First-principles data

Calculations on Bi$_3$SbTl$_4$ (I4/mmm, No. 139) with DFT (LDA) yield a mean atomic volume of 28.5 Å³/atom.
With r²SCAN+rVV10, we obtain for SbSiTe₃ (Cm, no. 8) (Cm ordering, 33% unlike pairs) a mean atomic volume of 29.3 Å³/atom.
Calculations on Al4GaSb5 (I-4) with DFT (LDA) yield a mean atomic volume of 28.2 Å³/atom.
With PET-OMat-S (machine-learned potential), we obtain for ordered Ta$_{0.5}$Nb$_{0.5}$S$_4$ (P422, No. 89) a mean atomic volume of 18.6 Å³/atom.
Calculations on CsO$_8$ScSe$_2$ (P$\bar{3}$m1, No. 164) with GAM yield a mean atomic volume of 19.6 Å³/atom.
With DFT-r2SCAN, we obtain for Mg2CdHgTe4 (I-4) (+3% biaxial strain in the (001) plane) a mean atomic volume of 35.1 Å³/atom.
Calculations on rocksalt CNb (Fm$\bar{3}$m, No. 225) (+1.6% biaxial strain in the (110) plane) with DFT-PBEsol yield a mean atomic volume of 11.3 Å³/atom. When unstrained CNb (Fm-3m) is measured, the volume is 11.16 Å³/atom (diffraction).
With PET-OMat-S (machine-learned potential), we obtain for NbCo2Ag (P4/mmm) (P4/mmm order with 67% unlike pairs) a mean atomic volume of 13.8 Å³/atom.
Calculations on KAuCdSe2 (P2/c) with mBEEF yield a mean atomic volume of 29.8 Å³/atom.
With MACE-MPA-0 (machine-learned potential), we obtain for In3AuAl3Ge2 (P-62m) (+1.2% biaxial strain in the (10-10) plane) a mean atomic volume of 21.1 Å³/atom.
Calculations on Co$_2$RuSi$_4$ (R$\bar{3}$m, No. 166) with MACE-MPA-0 (machine-learned potential) yield a mean atomic volume of 13.3 Å³/atom.
With DFT-r2SCAN, we obtain for VFe3 (Pm-3m) (remark: doubtful) a mean atomic volume of 12.1 Å³/atom.